First-principles data

At the SevenNet-0 (machine-learned potential) level, B2 ruthenium monoaluminide shows a longitudinal speed of sound in a polycrystal of 5.697 km/s, a transverse speed of sound in a polycrystal of 2.713 km/s and an elastic Debye temperature of 380.6 K.
In the lab, RbCl (Fm-3m) shows a longitudinal speed of sound of 3.077 km/s (isotropic speed), a transverse speed of sound of 1.653 km/s (rock salt, 300 K, Hill average of single-crystal elastic constants, ultrasonic pulse) and a Debye temperature of 165 K (calorimetric, limit T to 0 K). At the SevenNet-0 (machine-learned potential) level, rock-salt RbCl (space group Fm-3m) shows a longitudinal speed of sound in a polycrystal of 2.880 km/s, a transverse speed of sound in a polycrystal of 1.645 km/s and an elastic Debye temperature of 162.2 K.
At the AM05 level, ReSTe (space group F-43m) shows a longitudinal speed of sound in a polycrystal of 3.913 km/s, a transverse speed of sound in a polycrystal of 2.245 km/s and an elastic Debye temperature of 268.0 K.
At the r²SCAN level, Cr4CN3 (space group Pm-3m) (at 7.5 GPa) (remark: doubtful) shows a longitudinal speed of sound in a polycrystal of 9.020 km/s, a transverse speed of sound in a polycrystal of 5.220 km/s and an elastic Debye temperature of 834.7 K.
As measured, Si (Fd-3m) has a longitudinal speed of sound of 8.43 km/s (approximate), a transverse speed of sound of 5.84 km/s (approximate) and a Debye temperature of 647 K (calorimetric, low-temperature limit, T to 0 K). At the SCC-DFTB (tight binding) level, R8 elemental silicon (space group R-3) shows a longitudinal speed of sound in a polycrystal of 8.437 km/s, a transverse speed of sound in a polycrystal of 4.913 km/s and an elastic Debye temperature of 617.3 K.
According to PET-OMat-S (machine-learned potential), NaLiTa2O6 (space group Fm-3m) (at 2.5 GPa) has a longitudinal speed of sound in a polycrystal of 7.314 km/s, a transverse speed of sound in a polycrystal of 4.064 km/s and an elastic Debye temperature of 582.9 K.
According to PET-MAD-S 1.6 (machine-learned potential), In3Al3P3Sb2As (space group Aem2) has a longitudinal speed of sound in a polycrystal of 4.763 km/s, a transverse speed of sound in a polycrystal of 2.661 km/s and an elastic Debye temperature of 298.1 K.
When Cu2O (Pn-3m) is measured, the longitudinal speed of sound is 4.5 km/s (single crystal) and the Debye temperature is 188 K. According to GGA-PBEsol, cuprite dicopper oxide (remark: doubtful) has a longitudinal speed of sound in a polycrystal of 4.938 km/s, a transverse speed of sound in a polycrystal of 0.811 km/s and an elastic Debye temperature of 118.9 K.
According to r²SCAN+D4, Al4P3As (space group Amm2) has a longitudinal speed of sound in a polycrystal of 7.532 km/s, a transverse speed of sound in a polycrystal of 4.276 km/s and an elastic Debye temperature of 513.7 K.
Measurements on CdTe (F-43m) find a longitudinal speed of sound of 3.35 km/s (zincblende), a transverse speed of sound of 1.7 km/s (zincblende, 300 K) and a Debye temperature of 158 K. At the PET-OMat-S+D3(BJ) (machine-learned potential) level, sphalerite-type cadmium(II) telluride shows a longitudinal speed of sound in a polycrystal of 2.962 km/s, a transverse speed of sound in a polycrystal of 1.295 km/s and an elastic Debye temperature of 133.4 K.
Experimentally, As (phase not stated) has a Debye temperature of 282 K (low-temperature value). According to MACE-MPA-0 (machine-learned potential), As (space group Pm-3m) has a longitudinal speed of sound in a polycrystal of 4.806 km/s, a transverse speed of sound in a polycrystal of 2.661 km/s and an elastic Debye temperature of 323.9 K.
According to PET-OMat-S (machine-learned potential), SnZr5N8 (space group F-43m) has a longitudinal speed of sound in a polycrystal of 7.044 km/s, a transverse speed of sound in a polycrystal of 3.695 km/s and an elastic Debye temperature of 513.5 K.